Q: What does rev-vdW-DF2 give for LiSbO2 [No. 129]?
A: The calculated minimum direct band gap is 0.902 eV.

Task: estimate the HSE06+D3 result for Bi2S2ICl [P3m1].
Answer: calculated minimum direct band gap 1.911 eV

Q: What does B1WC give for Cd2Be2SeTe3 [No. 156]?
A: The calculated minimum direct band gap is 1.643 eV.

Q: What does DFT-LDA give for Cs2ZrI3Cl3 [No. 42]?
A: The calculated minimum direct band gap is 1.901 eV.

Q: What does optB88-vdW give for Ca2AgCuS2F2 [No. 115] (at the lattice parameters of Sr2AgCuS2F2)?
A: The calculated minimum direct band gap is 0.991 eV.

Q: What does GW (G0W0@r2SCAN) give for InGaSSe [No. 160] ((0001)-plane biaxial strain: +0.8%)?
A: The calculated minimum direct band gap is 1.606 eV.

Task: estimate the QSGW result for chalcopyrite MgSiP2 (ε_[110] = -1.5%, uniaxial).
Answer: calculated minimum direct band gap 2.317 eV
When unstrained MgSiP2 (chalcopyrite, I-42d) is measured, the band gap is 2.34 eV (UV-vis-NIR transmittance).

Q: What does r2SCANh give for the Zr-Au-Al-Ga compound Zr4Au4AlGa3 [No. 215] (ε_[001] = +1%, uniaxial)?
A: The calculated minimum direct band gap is 1.177 eV and the median energy of optical excitations is 3.163 eV.

Task: estimate the DFT-LDA result for C4H8N10O8 [No. 2] ((010)-plane biaxial strain: +0.8%).
Answer: calculated minimum direct band gap 2.696 eV

Q: What does revM06 give for C14H12F4I2N2 [P21/c]?
A: The calculated minimum direct band gap is 6.186 eV.

Task: estimate the M06-HF result for CaPtO3 (calcium platinum oxide) [No. 182].
Answer: calculated minimum direct band gap 10.95 eV

Task: estimate the DSH result for MgSn2O3 [C2/m] (-3% biaxial strain in the (001) plane, other dimensions held).
Answer: calculated minimum direct band gap 2.811 eV

Task: estimate the DD-RSH-CAM result for SeS2 [No. 166].
Answer: calculated minimum direct band gap 1.322 eV

Task: estimate the DD-r2SCANH result for åkermanite (Ca2MgSi2O7).
Answer: calculated minimum direct band gap 8.616 eV

Q: What does HSE give for Ta2O5 (tantalum oxide) [No. 65]?
A: The calculated minimum direct band gap is 4.159 eV.
Experimentally, Ta2O5 (Amm2) has a band gap of 4.0 eV (powder, diffuse reflectance).

Q: What does r2SCAN0 give for Sn3SeTe2 [C2/c] (-0.8% biaxial strain in the (001) plane)?
A: The calculated minimum direct band gap is 0.490 eV.